First-principles data

Q: What does DFT (PBEsol) give for LiMgPtSn in F-43m, no. 216?
A: The volume per atom is 16.5 Å^3/atom.
Experimentally, it has a volume of 16.36 Å³/atom (diffraction).

Q: What does rVV10 give for 1T-PtSe2 in P-3m1?
A: The volume per atom is 21.6 Å^3/atom.
In the lab, it shows a volume of 20.18 Å³/atom (diffraction).

Q: What does MACE-MPA-0 (machine-learned potential) give for IrNi7Ge2Si6 in Pm, no. 6 ((001) biaxial strain, ε = +3%)?
A: The volume per atom is 13.1 Å^3/atom.

Q: What does DFT (PBE) give for CoPb3Sb in P4_2/mnm, no. 136?
A: The volume per atom is 25.9 Å^3/atom.

Task: estimate the CHGNet 0.3.0 (machine-learned potential) result for SrPbTi2O6 in Pmm2, no. 25 ((010) biaxial strain, ε = -1.5%).
Answer: volume per atom 12.7 Å^3/atom

Q: What does rev-vdW-DF2 give for AlScN2 in P4/mmm, no. 123?
A: The volume per atom is 10.1 Å^3/atom.

Q: What does DFT (PBEsol) give for WMoO6 in P4cc, no. 103 ([001] axis strained uniaxially by +0.75%)?
A: The volume per atom is 13.5 Å^3/atom.

Task: estimate the DFT (PBEsol) result for cubic strontium titanium trioxide in Pm-3m, no. 221 ((001) biaxial strain, ε = +4.5%).
Answer: volume per atom 12.6 Å^3/atom
Experimentally, unstrained SrTiO3 (Pm-3m) has a volume of 11.85 Å³/atom (diffraction).

Q: What does DFT (PBEsol) give for B1 zinc telluride?
A: The volume per atom is 22.5 Å^3/atom.
Measurements on ZnTe (F-43m) find a volume of 28.22 Å³/atom (diffraction).

Task: estimate the PET-OMAD-S (machine-learned potential) result for MgZn3O4 in Pm, no. 6.
Answer: volume per atom 11.8 Å^3/atom

Task: estimate the DFT (PBEsol) result for FeCoPd2 in Fm-3m, no. 225.
Answer: volume per atom 13.2 Å^3/atom

Q: What does DFT-LDA give for Ru2Ge3 in P-4c2, no. 116 ((001) biaxial strain, ε = -0.75%)?
A: The volume per atom is 14.7 Å^3/atom.
Experimentally, unstrained Ru2Ge3 (P-4c2) has a volume of 14.76 Å³/atom (diffraction).

Task: estimate the DFT (PBEsol) result for HfTiN2 in P-6m2 (-1% biaxial strain in the (10-10) plane).
Answer: volume per atom 10.5 Å^3/atom

Q: What does EAM (force field) give for Fe5Co2PdNi2 in P4/mmm, no. 123 (6 GPa)?
A: The volume per atom is 11.4 Å^3/atom.

Task: estimate the SCAN result for YInN2 in R-3m.
Answer: volume per atom 13.6 Å^3/atom

Task: estimate the DFT-LDA result for MgGaAlSe4 in I-4, no. 82.
Answer: volume per atom 24.3 Å^3/atom

Task: estimate the DFT (PBE) result for TiCo2NiSi2 in Pmn21.
Answer: volume per atom 12.2 Å^3/atom

Task: estimate the DFT (PBEsol) result for MoAg in Cmmm, no. 65.
Answer: volume per atom 15.8 Å^3/atom

Task: estimate the PET-MAD-S 1.6 (machine-learned potential) result for HT-clinoenstatite magnesium metasilicate ([001] axis strained uniaxially by -1%).
Answer: volume per atom 10.7 Å^3/atom
In experiments on unstrained MgSiO3 (Pbca), the volume is 10.39 Å³/atom (diffraction).

Q: What does PW91 give for Li5Cl4Br in I4/mmm, no. 139?
A: The volume per atom is 17.8 Å^3/atom.

Task: estimate the DFT (PBEsol) result for cubic caesium iodide.
Answer: volume per atom 43.8 Å^3/atom
Experiment gives it a volume of 47.62 Å³/atom (diffraction).

Task: estimate the revPBE result for beta-gallium mononitride ([111] axis strained uniaxially by +1%).
Answer: volume per atom 12.4 Å^3/atom
Experiment gives unstrained GaN (P63mc) a volume of 11.52 Å³/atom (diffraction).

Task: estimate the DFT-LDA result for AgCo2Al3 in P2/m.
Answer: volume per atom 12.7 Å^3/atom

Task: estimate the optB88-vdW result for lanthanum hexaboride in Pm-3m, no. 221.
Answer: volume per atom 10.3 Å^3/atom
Experiment gives it a volume of 10.26 Å³/atom (diffraction).